formula	space group	case	observed	method	remark	result
orthorhombic Li8SiGeO8	#38	uniaxially strained by +0.5% along [010]	-	DFT-PBE	-	longest distance from Ge to its first shell of neighbours 1.792 Å; mean transverse strain -0.115 %
monoclinic CoMnV2O7	#5	uniaxially strained by +3% along [010]	-	rev-vdW-DF2	-	magnetic moment 0.70 μB/atom
NbW2MoSi8	P2/m	+1% biaxial strain in the (010) plane, other dimensions held	-	DFT (LDA)	-	mean distance to the nearest neighbour 2.617 Å; shortest distance from Mo to its first shell of neighbours 2.618 Å; longest distance from Mo to its first shell of neighbours 2.653 Å
tetragonal ordered AlAs0.5Sb0.5	#115	-	-	DFT (LDA)	-	formation energy -0.28 eV/atom
orthorhombic TiNbVN3	#44	-	-	r²SCAN+rVV10	-	density of states within about 0.2 eV of the Fermi level 0.444 states/eV per atom; spin polarisation near the Fermi level 19.21 %; largest spin moment on one atom 1.795 μB
tetragonal SnCdSe2	#123	cell parameters taken from SnGeSe2	-	DFT-PBEsol	-	mean distance to the nearest neighbour 2.881 Å; mean distance from the Cd site to its 6 nearest neighbours 2.882 Å
monoclinic SrPSe3	#14	+1.5% biaxial strain in (001), no Poisson relaxation	-	WC	-	calculated smallest direct gap 2.176 eV
NASICON-type RbSn2P3O12	-	uniaxially strained by -0.8% along [0001]	unstrained RbSn2P3O12 (R-3): volume = 13.39 Å³/atom (293 K, diffraction)	DFT-r2SCAN	-	volume 13.4 Å³/atom
orthorhombic La2Ti2O7	#36	uniaxially strained by -2.4% along [010]	unstrained La2Ti2O7 (P21): volume = 12.65 Å³/atom (diffraction)	PET-OMat-S+D3(BJ) (machine-learned potential)	-	volume 12.5 Å³/atom
monoclinic TaVSe5	#6	-	-	DFT-PBEsol	-	magnetic moment 0.10 μB/atom
rhombohedral Ge2SiN4	#160	(0001) plane strained biaxially by -0.75%	-	DFT-PBE	-	strain normal to the (0001) plane 0.201 %
orthorhombic Hf2ZrNbO8	#25	uniaxially strained by -1% along [100]	-	DFT-PBEsol	doubtful	density of states within about 0.4 eV of the Fermi level 0.257 states/eV per atom